{"formula": "Al2AsSb", "sg": "P3m1", "xc": "PET-MAD-S 1.6 (machine-learned potential)", "average volume per atom [Å3/atom]": 26.2}
{"formula": "MnFe2Co", "sg": "R-3m", "case": "uniaxial strain ε = +2% along [11-20]", "xc": "MEAM (force field)", "average volume per atom [Å3/atom]": 11.8}
{"formula": "β-titanium", "xc": "CHGNet 0.3.0 (machine-learned potential)", "average volume per atom [Å3/atom]": 17.5, "experimental value": "volume = 17.68 Å³/atom (298 K, diffraction)"}
{"formula": "LuMg3", "sg": "Pm-3m", "xc": "PET-OMAD-S (machine-learned potential)", "average volume per atom [Å3/atom]": 23.8}
{"formula": "CoCu", "sg": "P2/m", "xc": "EAM (force field)", "average volume per atom [Å3/atom]": 11.4}
{"formula": "ordered Hg0.5Zn0.5Se0.5Te0.5", "sg": "R3m", "xc": "DFT (r2SCAN)", "average volume per atom [Å3/atom]": 29.0}
{"formula": "ordered InGa0.5Al0.5O3", "sg": "P-6m2", "case": "(11-20) biaxial strain, ε = +1.5%", "xc": "SevenNet-l3i5+D3(BJ) (machine-learned potential)", "average volume per atom [Å3/atom]": 11.6}
{"formula": "BaSnHf2O6", "sg": "Pmm2", "xc": "DFT (PBEsol)", "average volume per atom [Å3/atom]": 14.1}
{"formula": "ordered Sb2Se0.5Te2.5", "sg": "C2/m", "case": "uniaxial strain ε = -1.5% along [100]", "xc": "DFT-LDA", "average volume per atom [Å3/atom]": 29.8}
{"formula": "Ga3P2As", "sg": "P3m1", "case": "uniaxial strain ε = +2.25% along [0001]", "xc": "PET-OMat-S (machine-learned potential)", "average volume per atom [Å3/atom]": 22.1}
{"formula": "TiSi2O6", "sg": "C2", "case": "(001) biaxial strain, ε = -0.75%", "xc": "DFT (PBE)", "average volume per atom [Å3/atom]": 15.2}
{"formula": "HfZr2TiN4", "sg": "Pmm2", "case": "+1.5% uniaxial strain along [100]", "xc": "DFT (PBE)", "average volume per atom [Å3/atom]": 11.5}
{"formula": "cubic BaTiO3", "sg": "Pm-3m", "case": "-0.8% biaxial strain in the (001) plane", "xc": "DFT-LDA", "average volume per atom [Å3/atom]": 12.1, "experimental value": "unstrained BaTiO3 (Pm-3m): volume = 12.89 Å³/atom (diffraction)"}
{"formula": "Bi3Te2Se", "sg": "P3m1", "case": "(0001) biaxial strain, ε = -2.4%", "xc": "GFN1-xTB (tight binding)", "average volume per atom [Å3/atom]": 29.1}
{"formula": "ZrCuHg2", "sg": "F-43m", "case": "(001) biaxial strain, ε = +2%", "xc": "DFT (PBEsol)", "average volume per atom [Å3/atom]": 18.3, "experimental value": "unstrained ZrCuHg2 (F-43m): volume = 21.07 Å³/atom (diffraction)"}
{"formula": "TaPtSi", "sg": "F-43m", "case": "pressure: 16 GPa", "xc": "DFT-LDA", "average volume per atom [Å3/atom]": 16.2}
{"formula": "Hf2ZrCN2", "sg": "Pm", "xc": "SCAN", "average volume per atom [Å3/atom]": 11.9}
{"formula": "Na2Mn3PdO6", "sg": "P-1", "xc": "PBE+U", "average volume per atom [Å3/atom]": 15.4}
{"formula": "TaWS4", "sg": "Cm", "case": "+1.2% uniaxial strain along [100]", "xc": "PBE+D3(BJ)", "average volume per atom [Å3/atom]": 18.1}
{"formula": "cuprite-structure silver oxide", "xc": "DFT (r2SCAN)", "average volume per atom [Å3/atom]": 17.9, "experimental value": "volume = 17.50 Å³/atom (diffraction)"}
{"formula": "ordered GaSe0.75S0.25", "sg": "P3m1", "case": "(0001) biaxial strain, ε = -1.2%", "xc": "SevenNet-l3i5+D3(BJ) (machine-learned potential)", "average volume per atom [Å3/atom]": 23.4}
{"formula": "ordered GeS0.25Se0.75", "sg": "Pm", "case": "pressure: 4 GPa", "xc": "rev-vdW-DF2", "average volume per atom [Å3/atom]": 20.8}
{"formula": "LiCu7O4", "sg": "C2/m", "xc": "DFT (PBEsol)", "average volume per atom [Å3/atom]": 12.4}
{"formula": "Mn2ZrSnO6", "sg": "R3", "xc": "MACE-MPA-0 (machine-learned potential)", "average volume per atom [Å3/atom]": 12.8}